{"formula": "β-Al0.25In0.25Ga1.5O3/β-Al1.25In0.25Ga0.5O3 on β-Al0.25In0.25Ga1.5O3(001)", "xc": "a dielectric-dependent hybrid+SOC", "remark": "this method failed a lab check: barrier for holes", "VBM of β-Al0.25In0.25Ga1.5O3 relative to β-Al1.25In0.25Ga0.5O3 [eV]": 0.273}
{"formula": "Pm-3m TbZn(100)/P2/c InTaO4(010)", "xc": "r2SCAN+rVV10", "shortest interatomic distance across the interface [Å]": 2.28, "interface dipole barrier [eV]": -0.173}
{"formula": "MnFeCoPt", "sg": "F-43m, No. 216", "case": "(331) face", "xc": "r2SCAN meta-GGA", "E_surf [J/m2]": 2.08}
{"formula": "I4/mmm BaO2(110) on P63mc CdS(10-10)", "xc": "r2SCAN+rVV10", "work of separation per unit area [J/m2]": 0.521, "shortest interatomic distance across the interface [Å]": 2.24, "interface dipole barrier [eV]": -1.88}
{"formula": "F-43m ZnTe(110) on a P-3m1 BaMg2Bi2(0001) substrate", "xc": "r2SCAN+rVV10 with HSE06 band edges", "VBM of ZnTe relative to BaMg2Bi2 [eV]": -0.938}
{"formula": "Pa2Si", "sg": "P6222, No. 180", "xc": "r2SCAN meta-GGA", "magnetization M [μB/atom]": 0.00}
{"formula": "Ni3In", "sg": "P63/mmc", "xc": "r2SCAN meta-GGA", "formation energy [eV/atom]": -0.06, "experiment": "formation enthalpy = -46.93 kJ/mol, or -0.1216 eV/atom (298.15 K, experimental value quoted from Schmid)"}
{"formula": "2D heterostructure PdS2/MoSTe", "xc": "HSE06 with r2SCAN's spin-orbit shift", "computed bandgap of MoSTe [eV]": 1.49, "computed bandgap of PdS2 [eV]": 2.21}
{"formula": "Fm-3m LiF(100)/F-43m TbNiSb(100)", "xc": "r2SCAN+rVV10", "work of separation per unit area [J/m2]": 0.482, "shortest interatomic distance across the interface [Å]": 2.05, "interface dipole barrier [eV]": -1.26}
{"formula": "In0.125Ga0.875As/In0.1875Al0.125Ga0.6875As on GaAs(001)", "xc": "HSE06+SOC", "CBM of In0.1875Al0.125Ga0.6875As relative to In0.125Ga0.875As [eV]": 0.0930, "VBM of In0.125Ga0.875As relative to In0.1875Al0.125Ga0.6875As [eV]": 0.0472, "computed bandgap of In0.125Ga0.875As [eV]": 1.09, "computed bandgap of In0.1875Al0.125Ga0.6875As [eV]": 1.23}
{"formula": "R-3c Fe2O3(10-11) on P2/c InTaO4(010)", "xc": "r2SCAN+rVV10", "work of separation per unit area [J/m2]": 1.44, "shortest interatomic distance across the interface [Å]": 2.03, "interface dipole barrier [eV]": 0.508}
{"formula": "P63/mmc Co(10-11)/P31c Si3N4(10-10)", "xc": "r2SCAN+rVV10", "remark": "this method failed a lab check: work of separation", "work of separation per unit area [J/m2]": 2.53}
{"formula": "Fm-3m Tl2PtCl6(111) contacted by Fm-3m Au(111)", "xc": "r2SCAN+rVV10 with HSE06 band edges", "remark": "this method failed a lab check: a barrier's change between two metals on one substrate", "Schottky barrier to the conduction band [eV]": 0.389, "Schottky barrier to the valence band [eV]": 2.17}
{"formula": "Fm-3m Pt(100)/Pnma ZrPtGe(001), fit 2", "xc": "r2SCAN+rVV10", "work of separation per unit area [J/m2]": 4.56, "shortest interatomic distance across the interface [Å]": 2.39, "V_CPD [eV]": 1.29}
{"formula": "P4/nmm ZrSiS(001)/P-3m1 MgI2(0001)", "xc": "r2SCAN+rVV10", "shortest interatomic distance across the interface [Å]": 3.83, "interface dipole barrier [eV]": 0.197}
{"formula": "P63mc BeO(10-10) on a P42/mnm MgH2(101) substrate", "xc": "r2SCAN+rVV10 with HSE06 band edges", "VBM of BeO relative to MgH2 [eV]": -1.82, "CBM of BeO relative to MgH2 [eV]": 2.90}